First-principles data

Crystal; Symmetry; System; experiment; Functional; Remark; Result
orthorhombic GdScO₃; -; +3% biaxial strain in the (001) plane; -; LAK; -; largest local spin magnetic moment μ_spin 6.708 μ_B
cadmium manganese telluride (CdMnTe₂); Cmmm, orthorhombic; +1% biaxial strain in the (100) plane; -; PBE; -; "largest local spin magnetic moment μ_spin 4.073 μ_B; E_strain 1.437 meV atom⁻¹; average in-plane normal stress (+ tensile, − compressive) 0.905 GPa"
barium cobalt vanadium oxide (Ba₃CoV₂O₉); P3̄m1, trigonal; -; -; PBE+U; -; largest local spin magnetic moment μ_spin 2.710 μ_B
PbRuO3; Pm-3m; -; -; HSE06; -; largest local spin magnetic moment μ_spin 1.092 μ_B
europium iron oxide (Eu₃FeO); Pm3̄m, cubic; -2% biaxial strain in the (110) plane; -; PBEsol; -; largest local spin magnetic moment μ_spin 6.644 μ_B
manganese iron selenide (MnFe₅Se₆); P3̄m1, trigonal; -; -; HSEsol; -; largest local spin magnetic moment μ_spin 4.095 μ_B
manganese iridium platinum nitride (Mn₆IrPtN₂); P4/mmm, tetragonal; -; -; HSE06; doubtful; largest local spin magnetic moment μ_spin 3.969 μ_B
intermetallic Mn₃Sn; P6₃/mmc, hexagonal; +1.6% biaxial strain in the (0001) plane; unstrained Mn3Sn (P63/mmc): ordered moment = 3 μB (for Mn, by neutron diffraction); r2SCAN; -; largest local spin magnetic moment μ_spin 2.764 μ_B
sodium barium vanadium oxide (NaBaV₂O₆); P4/mmm, tetragonal; -; -; r2SCAN; -; largest local spin magnetic moment μ_spin 0.630 μ_B
chromium fluoride (CrF₃); R3̄c, rhombohedral; on the lattice of MoF3; unstrained CrF3 (rhombohedral VF3 type, R-3c): ordered moment = 3 μB (for Cr, neutron diffraction); PBEsol; -; largest local spin magnetic moment μ_spin 2.755 μ_B
gadolinium yttrium nitride (GdYN₂); P6̄m2, hexagonal; at 5 GPa; -; PBEsol; -; largest local spin magnetic moment μ_spin 6.768 μ_B
cesium copper vanadium nitride (CsCuVN₂); P4̄m2, tetragonal; -; -; HSE06; doubtful; largest local spin magnetic moment μ_spin 1.063 μ_B
intermetallic Mn₂PbSn₂; Cmce, orthorhombic; -; -; PBE; -; largest local spin magnetic moment μ_spin 3.300 μ_B
Cs3FeNi2F9; P63/mmc; -; -; r2SCAN; -; largest local spin magnetic moment μ_spin 3.680 μ_B
barium zirconium ruthenium oxide (Ba₂ZrRuO₆); Fm3̄m, cubic; -; -; HSE06; -; largest local spin magnetic moment μ_spin 1.178 μ_B
sodium copper nickel oxide (NaCuNiO₂); Pnma, orthorhombic; -; -; PBE+U; -; largest local spin magnetic moment μ_spin 1.270 μ_B